First-principles data

According to TM, Ta2RuSi2 (space group P4/mbm) has a formation energy per atom of -0.68 eV per atom.
According to HSE06, monoclinic Sc₄ZrS (space group C2/c) (at 2 GPa) has a N(E) within ~0.4 eV of E_F of 0.654 states/eV per atom.
At the PBE0 level, hexagonal PbTe (space group P6₃mc) (in the HgTe lattice) (remark: doubtful) shows a computed E_g of 1.24 eV. Experimentally, unstrained PbTe (phase not stated) has a band gap of 0.3 eV (300 K, direct, at L point).
According to LDA, L12 Ni₃Ge (in the Mn₃Ge lattice) has a N(E) within ~0.2 eV of E_F of 0.604 states/eV per atom, an avg. Fermi velocity v_F of 1.415 10⁵ m/s and a largest local spin magnetic moment μ_spin of 0.000 Bohr magnetons.
At the MACE-MPA-0 (machine-learned potential) level, PbMnWO6 (space group P312) shows a shear modulus (VRH average) of 38.47 GPa, a Young's modulus E in the Hill approximation of 101.2 GPa, a C11 of 204.3 GPa, a C12 of 92.77 GPa, a C13 of 55.54 GPa and a C33 of 91.28 GPa.
According to r2SCAN+D3(BJ)-ATM, monoclinic benzene (C₆H₆) (space group P2₁/c) (-1.5% biaxial strain parallel to (001)) has a mean atomic volume of 9.2 Å^3/atom. When unstrained C6H6 (P21/c) is measured, the volume is 9.30 Å³/atom (298 K, diffraction).
At the PBEsol+D3(BJ) level, orthorhombic CuSiO₃ (space group Pmma) (-1.6% biaxial strain parallel to (001)) (remark: not the ground state) shows a largest local spin magnetic moment μ_spin of 0.628 Bohr magnetons.
At the MACE-MPA-0 (machine-learned potential) level, rhombohedral InGe₃O₆H₃ (space group R3m) (remark: doubtful: it relaxed to a cell whose proportions differ from the given one's by over 8%) shows a formation energy per atom of -1.12 eV per atom.
At the SevenNet-0 (machine-learned potential) level, Mg6Pd2AlGa (space group Pmm2) (+1% uniaxial strain along [010], other dimensions held) (remark: doubtful: it relaxed to a cell whose proportions differ from the given one's by over 8%) shows a ΔE vs. the undeformed cell of 0.393 meV atom⁻¹ and an axial stress under uniaxial loading (tensile positive) of 0.600 GPa.
According to HSE06, trigonal PbCdSnTe₃ (space group P3m1) (+2.4% biaxial strain parallel to (0001)) has a computed E_g of 0.45 eV.
At the r2SCAN level, tetragonal LaZnGa₃ (space group I-4m2) (under +5.4% shear between [100] and [001]) shows a mean NN distance of 2.649 Å, a minimum first-shell distance around La of 3.227 Å and a d_max from La to its first coordination shell of 3.599 Å.
According to PET-MAD-S 1.6 (machine-learned potential), monoclinic HfNbGaC (space group Pm) has a softest optical mode frequency at q = 0 (negative if unstable) of 84.99 cm⁻¹.
At the r2SCAN+rVV10 level, Pb4PtSe2Te3 (space group I4mm) shows a mean atomic volume of 29.1 Å^3/atom.
At the rVV10 level, C36H32O4 (space group P-1) (at 2 GPa) shows a computed E_g of 3.18 eV.
At the SCAN level, BaPtCdGa2 (space group I-4m2) shows a N(E) within ~0.2 eV of E_F of 0.606 states/eV per atom.
According to r2SCAN, tetragonal Ti₂NbAl (space group P4/mmm) has a formation energy per atom of -0.25 eV per atom.
At the GW (G0W0@r2SCAN) level, rhombohedral In₂Ga₅P₆Sb (space group R3m) (+2.25% (0001) biaxial strain, out-of-plane dimension fixed) shows a computed min. direct gap of 0.728 eV.
At the MACE-MPA-0 (machine-learned potential) level, tetragonal MgInGaTe₄ (space group I-4) shows a shear modulus (VRH average) of 14.24 GPa, a Young's modulus E in the Hill approximation of 36.33 GPa, a C11 of 37.17 GPa, a C12 of 20.61 GPa, a C13 of 21.84 GPa and a C33 of 40.77 GPa.
At the PBEsol level, monoclinic Cu₂SO₃ (space group P2₁/c) (-1.6% biaxial strain parallel to (010)) shows an optical absorption threshold at 10 per micron of 2.137 eV, an optical reflectance for 589 nm light of 25.05 %, an optical constant n at 589 nm of 2.932, an imaginary part of the refractive index at 589 nm of 0.432, an optical constant n at 193 nm of 1.878 and an imaginary part of the refractive index at 193 nm of 0.856.
At the mBEEF level, tetragonal Ir₄CoAl₅ (space group P4/mmm) shows a N(E) within ~0.2 eV of E_F of 0.184 states/eV per atom, a spin polarisation in the vicinity of the Fermi level of 37.95 % and a largest local spin magnetic moment μ_spin of 0.772 Bohr magnetons.
According to SevenNet-0 (machine-learned potential), hexagonal NbCoPb (space group P-62m) has a mean atomic volume of 17.2 Å^3/atom.
At the r2SCAN level, La4RuNi3 (space group Pmm2) (remark: doubtful: it relaxed to a cell whose proportions differ from the given one's by over 8%) shows a bulk modulus K of 56 GPa.
At the SCAN level, orthorhombic SnSi₂O₆ (space group C222) (ordered, space group C222, 33% unlike pairs) (remark: doubtful: it includes the strain energy of another functional's geometry) shows a relative energy taking the C222 atomic ordering with 67% unlike-species pairs as zero of 20.11 meV atom⁻¹.
At the rMS-RPBEl level, cubic NbCo₂Ag (space group Fm-3m) shows a N(E) within ~0.4 eV of E_F of 0.637 states/eV per atom.
According to GLLB-SC, orthorhombic Hf₂N₂Se (space group Immm) (remark: doubtful) has a m_e* of 0.52 m_e.
At the PET-MAD-S 1.6 (machine-learned potential) level, hexagonal CsBrF₂ (space group P6₃/mmc) (in the CsIF₂ lattice) shows a C44 of 0.49 GPa, a ν_VRH of 0.415, a polycrystalline longitudinal sound velocity of 2.144 km/s, a transverse acoustic velocity v_T in polycrystalline form of 0.817 km/s and a Debye temperature Θ_D from the average sound velocity of 85.88 K.
At the PBEsol level, trigonal NbMo₃CN₃ (space group P3m1) (+2.4% biaxial strain parallel to (0001)) shows a mean atomic volume of 10.5 Å^3/atom.
According to EAM (force field), Co2Fe4Ni3 (space group C2/m) has a shear modulus (VRH average) of 44.41 GPa, a Young's modulus E in the Hill approximation of 120.8 GPa, a ν_VRH of 0.360, a polycrystalline longitudinal sound velocity of 4.893 km/s, a transverse acoustic velocity v_T in polycrystalline form of 2.290 km/s and a Debye temperature Θ_D from the average sound velocity of 342.3 K.
According to PBEsol, Ca2CrP3 (space group P-1) has a mean atomic volume of 19.2 Å^3/atom.
According to r2SCAN, orthorhombic TaRh₂Co (space group Ama2) (remark: without LO-TO splitting) has a highest Γ-point phonon frequency of 268 cm⁻¹.
According to MEAM (force field), tetragonal CrNi₇ (space group P4/mmm) has a mean atomic volume of 11.0 Å^3/atom.
According to PET-OMat-S (machine-learned potential), KNaCdSnS4 (space group I-4) (+0.75% shear strain between [100] and [001]) has a ΔE vs. the undeformed cell of 0.065 meV atom⁻¹ and a shearing stress (τ) of 0.099 GPa.